{"compound": "ScInN2", "space_group": "P-6m2, hexagonal", "system": "uniaxial strain ∥ [0001]: +2.4%", "method": "PET-OMat-S (machine-learned potential)", "lowest zone-center optical phonon frequency (negative if imaginary) [1/cm]": -94.55}
{"compound": "Ti4VCN4", "space_group": "Immm, orthorhombic", "system": "-1% biaxial strain parallel to (001)", "method": "DFT-r2SCAN", "a-axis length [angstrom]": 2.961, "unit-cell parameter b [angstrom]": 4.173, "cell length c [angstrom]": 15.08, "ρ [g/cc]": 5.533, "average nearest-neighbor distance [angstrom]": 2.087, "shortest Ti nearest-neighbour distance [angstrom]": 2.087}
{"compound": "Li4BaN2", "space_group": "I41/amd, tetragonal", "system": "+1% biaxial strain parallel to (110)", "method": "DFT-PBEsol", "perpendicular strain ε⊥ along the (110) normal [%]": -0.982}
{"compound": "Y2Sb4Te9", "system": "two-dimensional crystal, in the Bi2Sb4Te9 lattice", "method": "RPBE", "valence band maximum below the vacuum level [eV]": 4.96}
{"compound": "NbMoN2", "space_group": "P-3m1, trigonal", "system": "uniaxial strain ∥ [0001]: -1%", "method": "TPSS", "average DOS within approximately ±0.2 eV of the Fermi level [states/eV per atom]": 0.380}
{"compound": "Al3GaSe6", "space_group": "R3, rhombohedral", "method": "PBE0@PBE", "calculated lowest direct band-gap energy E_dir [eV]": 2.286}
{"compound": "PbSnO2", "space_group": "P4/nmm, tetragonal", "system": "+1.6% biaxial strain parallel to (001)", "method": "HSE06@PBE", "calculated bandgap [eV]": 1.48}
{"compound": "Ba2TiRuO6", "space_group": "P4/mmm, tetragonal", "system": "-3% (001) biaxial strain, out-of-plane dimension fixed", "method": "DFT-PBEsol", "average DOS within approximately ±0.2 eV of the Fermi level [states/eV per atom]": 0.337, "highest spin magnetic moment among all atomic sites [μ_B]": 0.001, "direction-averaged in-plane stress σip (positive for tension) [GPa]": -16.25}
{"compound": "Ba2RuNbO6", "space_group": "P4/mmm", "method": "MACE-MPA-0 (machine-learned potential)", "VRH shear modulus G [GPa]": 70.66, "isotropic Young's modulus in the Voigt–Reuss–Hill (VRH) scheme [GPa]": 184.0, "elastic constant C11 [GPa]": 256.2, "elastic constant C12 [GPa]": 105.0, "elastic constant C13 [GPa]": 113.8, "elastic constant C33 [GPa]": 219.7}
{"compound": "Co3AlB", "space_group": "Pm-3m, cubic", "method": "DFT-PBE", "net magnetization [Bohr magnetons per atom]": 0.21}
{"compound": "AlBN2", "space_group": "R3m, rhombohedral", "system": "+2% biaxial strain parallel to (0001)", "method": "DFT-r2SCAN", "perpendicular strain ε⊥ along the (0001) normal [%]": -0.559}
{"compound": "hexagonal tungsten carbide", "space_group": "P-6m2, hexagonal", "method": "RPBE", "average DOS within approximately ±0.2 eV of the Fermi level [states/eV per atom]": 0.142}
{"compound": "B2 NiGa", "space_group": "Pm-3m, cubic", "system": "-3% biaxial strain parallel to (110)", "method": "revTPSS", "volume [Å³ per atom]": 11.4, "experiment": "unstrained NiGa (Pm-3m): volume = 12.02 Å³/atom (diffraction)"}
{"compound": "LaReZn2", "space_group": "P4/mmm, tetragonal", "method": "DFT-r2SCAN", "remark": "doubtful", "average DOS within approximately ±0.2 eV of the Fermi level [states/eV per atom]": 0.510}
{"compound": "Ba2ScNbO6", "space_group": "Pmm2, orthorhombic", "system": "+2.4% biaxial strain parallel to (010)", "method": "rev-vdW-DF2", "remark": "doubtful", "electron effective mass [m0]": 1.09}
{"compound": "lanthanum niobate", "space_group": "P21, monoclinic", "method": "HSE03", "calculated lowest direct band-gap energy E_dir [eV]": 4.788, "experiment": "LaNbO4 (C2/c): optical gap = 4.35 eV (from a fit that allows for excitons, at an unstated temperature, by diffuse reflectance, on a powder)"}
{"compound": "GaAl2As3", "space_group": "P3m1, trigonal", "system": "+2.4% (0001) biaxial strain, out-of-plane dimension fixed", "method": "DFT-PBEsol", "average nearest-neighbor distance [angstrom]": 2.484, "shortest Al nearest-neighbour distance [angstrom]": 2.479, "first-shell Al bond distance (max.) [angstrom]": 2.507}
{"compound": "Sn3PbS2Se2", "system": "sheet, -1.5% biaxial strain in its plane", "method": "DFT-PBE", "remark": "doubtful", "conduction band minimum below the vacuum level [eV]": 3.23}
{"compound": "rutile tungsten dioxide", "method": "DFT-PBE", "volume [Å³ per atom]": 11.2, "experiment": "WO2 (P21/c): volume = 11.09 Å³/atom (diffraction)"}
{"compound": "α-quartz-type iron(III) phosphate", "method": "DFT-PBEsol", "remark": "not the ground state", "calculated bandgap [eV]": 1.18}
{"compound": "In4TeSeS2", "space_group": "P3m1, trigonal", "method": "PBE+D3(BJ)", "elastic constant C33 [GPa]": 36.99, "elastic constant C44 [GPa]": 8.55}
{"compound": "cubic strontium titanium oxide", "system": "uniaxial strain ∥ [110]: -0.8%", "method": "PET-MAD-S 1.6 (machine-learned potential)", "volume [Å³ per atom]": 11.9, "experiment": "unstrained SrTiO3 (Pm-3m): volume = 11.85 Å³/atom (diffraction)"}
{"compound": "ScAlN2", "space_group": "P4/mmm, tetragonal", "system": "+1.6% (110) biaxial strain, out-of-plane dimension fixed", "method": "DFT (LDA)", "hole eff. mass (directional harmonic avg.) [m0]": 0.261, "strain energy per atom [meV atom⁻¹]": 8.418, "direction-averaged in-plane stress σip (positive for tension) [GPa]": 8.339}
{"compound": "Sr2HfRuO6", "space_group": "I4/m, tetragonal", "system": "-1% biaxial strain parallel to (100)", "method": "RPBE", "volume [Å³ per atom]": 13.4}